KVO2(OH)2 in Fdd2, compare: mixture by RPBE → GGA-RPBE atomic volume 15.74 Å3/atom, ΔE_f (RPBE) -1.766 eV per atom
Li2HfZrSb2 in P-4m2 by r2SCAN+rVV10 → atomic volume 23.4 Å3/atom
silver on a film of 3 BeTe atomic layers on (110)-oriented GaAs by our DFT code (r2SCAN) → electron SBH 0.868 eV
MoS₂:Nb ([Nb] = 10^19.78 cm⁻³, growth temperature 400 °C, anion share 0) by our DFT code (r2SCAN) (remark: in holes, at the solubility limit) → doping limit in cm⁻³ (log10) 18.61
SiC: 4H-SiC with 2 Al, 1 C and 1 N added, and 2 Si removed, in charge state −2, structure 4b0e7c by our DFT code (PBEsol) → total energy change from the initial state -0.92 eV
cubic CdF₂ by HSE → theoretical direct gap E_g^dir 5.80 eV, theoretical E_g (with SOC) 5.20 eV [measured: smallest direct gap = 8.4 eV, band gap = 7.8 eV (an indirect gap, at an unstated temperature)]
H in Ti-doped Cu (50 ppm Ti, 141 °C, −1.5 GPa) by PBE with harmonic transition-state theory and trapping (remark: positive pressure is hydrostatic tension) → log10 of the apparent diffusion coefficient in m²/s -10.87, base-10 logarithm of the permeability coefficient in mol/(m s Pa^½) -17.06
TmNi₄Zn in F4̄3m, (111) surface by RPBE → RPBE E_ads(CO, molecular) -1.94 eV
Nb₃Au₂ in I4/mmm, (110) surface by r2SCAN+rVV10 → work function φ 4.76 eV
ScBe₃AlC₃ in R3m by HSE → theoretical direct gap E_g^dir 2.54 eV
LuY₂Pt in Pna2₁ by r²SCAN → atomic volume 27.1 Å3/atom
MgTe–ZnTe alloy (40% ZnTe) doped with Li to 10^20.6 cm⁻³ and grown at 1000 °C at anion share 1 by VASP (PBEsol) → log10 of the free hole concentration p in cm⁻³ 19.95, log10 of the solubility limit in cm⁻³ 21.32, supersaturation Δμ -0.110 eV
ThNi₂Sn₂ in P4/nmm, (112) surface by r²SCAN → CH₄ adsorption energy ΔE_ads in the molecular state from r2SCAN -0.16 eV
GaAs:Zn ([Zn] = 10^16.6 cm⁻³, growth temperature 500 °C, anion share 1) by our DFT code (r2SCAN) → log10 of the free hole concentration p in cm⁻³ 16.59, acceptor depth 0.0222 eV, log10 of the solubility limit in cm⁻³ 19.65, supersaturation Δμ -0.880 eV
ZrTeSe₄ in Cmc2₁ by optB86b-vdW → atomic volume 27.8 Å3/atom
ε-Mg₂(PO₄)(OH) by evGW0 from r2SCAN → evGW0 direct band gap 9.20 eV
ScIr₃B in Pm3̄m by r²SCAN → atomic volume 14.0 Å3/atom [measured: volume = 12.79 Å³/atom (diffraction)]
YZrSb in I4/mmm by r²SCAN → atomic volume 25.4 Å3/atom
SrCu2Se2 in Pnma, interstitial H by the study of a defect (r2SCAN, against HSE06's band edges) → formation energy of the defect with the Fermi level at mid-gap, under growth conditions that favour it 1.89 eV, ΔE_form(H_i, q = +1, E_F = E_VBM) for a H₂ gas reservoir 1.48 eV
TlBi(PO₄)₂ in I4̄ by r²SCAN → atomic volume 11.4 Å3/atom
La₃GdO₆ in Pm by r²SCAN → theoretical E_g 4.20 eV
Ti₃In₂N₂ in P3̄m1 by r²SCAN (remark: the magnetic order is undecided) → magnetic moment per atom 0.05 μB per atom
CaSb₂O₆ in R3, non-spin-polarized by r²SCAN → theoretical direct gap E_g^dir 3.85 eV
cubic BaF₂ by r²SCAN → enthalpy of formation -4.18 eV per atom [measured: formation enthalpy = -1209 kJ/mol, or -4.177 eV/atom (298 K)]
Zn2GeSe4 in I-4 by r2SCAN+rVV10 → volumetric mass density 5.26 g/cm³, energy relative to competing phases 7 meV per atom, E_coh 3.20 eV per atom
GdPt₃Ge in P4mm, (001) surface by r²SCAN → dissociative chemisorption energy of CH₄ with fragments on neighbouring sites at the r²SCAN level -0.88 eV, CH₄ adsorption energy ΔE_ads in the molecular state from r2SCAN -0.16 eV
TiSiSe in I4/mmm by r2SCAN+rVV10 → atomic volume 17.4 Å3/atom
Hf₂SiO₆ in I4₁/a by r²SCAN → volumetric mass density 8.64 g/cm³, E_coh 7.30 eV per atom
Li₂SnPoO₆ in R3 by r2SCAN+rVV10 → volumetric mass density 6.67 g/cm³, energy relative to competing phases 40 meV per atom, E_coh 4.21 eV per atom
GaAs, doped with 10^17 cm⁻³ Zn, grown at 650 °C with anion share 0.3 by VASP (PBEsol with hybrid band edges) (remark: an upper limit) → common logarithm of the compensating charge per cubic centimetre 12
K₂SiF₆ in R3̄m by r²SCAN → atomic volume 13.8 Å3/atom [measured: K2SiF6 (Fm-3m): volume = 14.99 Å³/atom (diffraction)]
ThSnCl₆ in P6̄ by r2SCAN+rVV10 → volumetric mass density 4.54 g/cm³, energy relative to competing phases 8 meV per atom, E_coh 4.28 eV per atom